With GW (G0W0 from PBE), we obtain for ordered Ga0.25Al0.75N (P3m1) (-0.8% uniaxial strain parallel to [0001]) a calculated VBM–CBM gap of 4.92 eV. In experiments on Ga0.25Al0.75N (alloy, wurtzite, P63mc), the band gap is 5.25 eV (film, 300 K, deep-UV photoluminescence).
Calculations on V3Ag2S6Te (P-62m) (+2.4% uniaxial strain parallel to [1-100]) with r2SCAN yield a calculated VBM–CBM gap of 0.00 eV.
With PBEsol, we obtain for ilmenite-type SnMnO3 a calculated VBM–CBM gap of 0.00 eV.
With revPBE, we obtain for InBAl2Sb4 (Pmm2) (remark: doubtful: so small a gap may close between the k-points) a calculated VBM–CBM gap of 0.03 eV.
Calculations on the indium arsenide InAs (+2% uniaxial strain parallel to [111]) with HSEsol yield a calculated VBM–CBM gap of 0.24 eV. Measurements on unstrained InAs (F-43m) find a band gap of 0.36 eV.
With PBE, we obtain for Hf2NP (R-3m) (lattice fixed to that of Ti2NP) a calculated VBM–CBM gap of 0.00 eV.
With HSE06@PBE, we obtain for the lithium bismuth niobium oxide Li2BiNbO6 (R-3) (biaxial ε∥ = -1%, (0001) plane) a calculated VBM–CBM gap of 2.73 eV.
Calculations on GeSi5 (I-4m2) (at 4 GPa) with WC yield a calculated VBM–CBM gap of 0.38 eV.
Calculations on intermetallic LiZrPt2 (Fm-3m) (external pressure of 6 GPa) with PBE yield a calculated VBM–CBM gap of 0.00 eV.
Calculations on Mg2CdZn2O5 (R3m) (-3% uniaxial strain along [0001]) with r2SCAN yield a calculated VBM–CBM gap of 1.09 eV.
Calculations on the calcium gallium oxide CaGa4O7 (C2/c) (biaxial ε∥ = -1%, (001) plane) with HSE06@PBE yield a calculated VBM–CBM gap of 4.25 eV.
Calculations on intermetallic Co3Pt3Fe2 (R3m) with PBE yield a calculated VBM–CBM gap of 0.00 eV.